Simulation summary

Na2ZnHfO4 (C2/m) (+1.2% shear, axes [010] and [100]) was studied in r2SCAN meta-GGA, where its calculated lowest direct band-gap energy E_dir equals 3.967 eV.

Experiment gives MgZnO2 (alloy, P63mc) a band gap of 4.5 eV (film). Within DFT (PBE), MgZnO2 (R-3m) is found to have a calculated lowest direct band-gap energy E_dir of 2.757 eV.

CdHgS2 (Cm) was studied in DFT (PBEsol), where its calculated lowest direct band-gap energy E_dir equals 0.234 eV.

YLuTa2O8 (C2) was studied in r2SCAN meta-GGA, where its calculated lowest direct band-gap energy E_dir equals 4.720 eV.

Ca3P2 (P-3m1) was studied in HSE06 hybrid DFT, where its calculated lowest direct band-gap energy E_dir equals 2.663 eV.

LaLuAl2O6 (P4/mmm) (under an applied pressure of 3 GPa) was studied in DFT (PBE), where its calculated lowest direct band-gap energy E_dir equals 3.733 eV.

Zn6STe5 (Cm) (+1% biaxial strain in the (010) plane) was studied in DFT-LDA, where its calculated lowest direct band-gap energy E_dir equals 0.530 eV.

HfZrGeSiO8 (I-4) (under uniaxial strain of +0.75% in the [100] direction) was studied in HSE06@PBE, where its calculated lowest direct band-gap energy E_dir equals 6.247 eV.

BaCaHfZrO6 (Pmmm) (lattice parameters set to BaPbHfZrO6 values) was studied in PBE0, where its calculated lowest direct band-gap energy E_dir equals 5.776 eV.

Within GW (G0W0 from PBE), BaCl2 (P-3m1) is found to have a calculated lowest direct band-gap energy E_dir of 7.304 eV.

Cs2PbZnBr6 (Pmm2) (under an applied pressure of 2 GPa) was studied in DFT-LDA, where its calculated lowest direct band-gap energy E_dir equals 1.683 eV.

Within HSE06@PBE, Mg3ZnSi2O8 (R-3m) (biaxial ε_∥ = +2.4%, (0001) plane) is found to have a calculated lowest direct band-gap energy E_dir of 4.925 eV.

ilmenite-type MgSnO3 (R-3) was studied in DFT (PBE), where its calculated lowest direct band-gap energy E_dir equals 3.029 eV.

HgZnTe2 (P-4m2) (under uniaxial strain of -4.5% in the [001] direction) was studied in DFT (PBEsol) (remark: doubtful: the gap is so narrow that the bands may be crossed or inverted), where its calculated lowest direct band-gap energy E_dir equals 0.140 eV.

Mg3As2O8 (P21/c) was studied in PBE0, where its calculated lowest direct band-gap energy E_dir equals 6.298 eV.

Ge5Si3 (Pmm2) (under uniaxial strain of +1.5% in the [100] direction) was studied in HSE06@PBE, where its calculated lowest direct band-gap energy E_dir equals 0.976 eV.

TaVO5 (P1) (lattice parameters set to TaNbO5 values) was studied in PBEsol0, where its calculated lowest direct band-gap energy E_dir equals 3.770 eV.

Experimentally, AlN (F-43m) has a smallest direct gap of 5.93 eV (film, spectroscopic ellipsometry). AlN (P63/mmc) (starting from the NiAs-type structure) was studied in DFT (PBE), where its calculated lowest direct band-gap energy E_dir equals 5.088 eV.

Within GLLB-SC, Ge3Si3N8 (R3) is found to have a calculated lowest direct band-gap energy E_dir of 4.916 eV.

Within r2SCAN meta-GGA, Hf2ZrTiO8 (P-42m) is found to have a calculated lowest direct band-gap energy E_dir of 3.886 eV.

Within RPBE, Al3AsSb2 (Imm2) is found to have a calculated lowest direct band-gap energy E_dir of 1.060 eV.

Within HSE06 hybrid DFT, wurtzite SiGe is found to have a calculated lowest direct band-gap energy E_dir of 1.139 eV.

InGaAl2N4 (P3m1) (under uniaxial strain of +1% in the [1-100] direction) was studied in HSE06@PBE, where its calculated lowest direct band-gap energy E_dir equals 2.386 eV.

Measurements on MgSe (zincblende, F-43m) find a band gap of 4.0 eV. rock-salt MgSe was studied in GW (G0W0 from PBE), where its calculated lowest direct band-gap energy E_dir equals 3.469 eV.